First-principles data

When In3Al2N4As [R3m] is calculated with SCAN+rVV10, the computed band gap is 0.00 eV.

When a (100)-oriented NiAg2Zn5 surface [I4/mmm] (thickness t = 6.0 Å) is calculated with hybrid DFT (HSE06), the computed band gap is 0.00 eV.

When a (100)-oriented Mg2AgAlS4 surface [I-42m] (thickness t = 14.2 Å) is calculated with HSE12s, the computed band gap is 2.53 eV.

We ran HSEsol on MnFe3Co [Cm] and found that its computed band gap is 0.00 eV.

We ran HISS+SOC on a (100)-oriented stannite Ag2CdGeSe4 surface (thickness t = 14.7 Å) and found that its computed band gap is 1.56 eV.

When the (11-20) surface of Sc2N [R-3m] (6.4 Å film) is calculated with DFT (PBEsol), the computed band gap is 0.00 eV.

When a (100)-oriented Au3Ag surface [I4/mmm] (thickness t = 4.1 Å) is calculated with HISS, the computed band gap is 0.00 eV.

We ran hybrid DFT (HSE06) on Ti2GaC [R3m] and found that its computed band gap is 0.00 eV.

We ran DFT (r2SCAN) on Al3P2Sb [Imm2] and found that its computed band gap is 1.02 eV.

When a (110)-oriented Fr2ScAgCl6 surface [Fm-3m] (thickness t = 14.7 Å) is calculated with hybrid DFT (HSE06), the computed band gap is 4.77 eV.

When a (001)-oriented film of CaIn2Ir4Sn4 (film thickness ~14 Å, plane indexed on the ordered lattice, Ga replacing the outermost Sn atoms) is calculated with HSE12, the computed band gap is 0.00 eV.

When a (100)-oriented CaRhGa3 surface [I4mm] (thickness t = 12.6 Å) is calculated with optB88-vdW, the computed band gap is 0.00 eV.

When the (110) surface of Cs2NaTiF6 [Fm-3m] (12.3 Å film) is calculated with HISS, the computed band gap is 3.99 eV.

We ran DFT (PBEsol) on a (010)-oriented MgMnZn6 surface [Amm2] (thickness t = 8.3 Å) and found that its computed band gap is 0.00 eV.

In the lab, BiGaTeO6 (P312) shows a band gap of 3.49 eV (298 K, UV-vis diffuse reflectance). We ran HSEsol+SOC on BiGaTeO6 [P312] and found that its computed band gap is 2.96 eV.

When ordered GaP0.2Sb0.8 [Imm2] is calculated with hybrid DFT (HSE06), the computed band gap is 0.68 eV.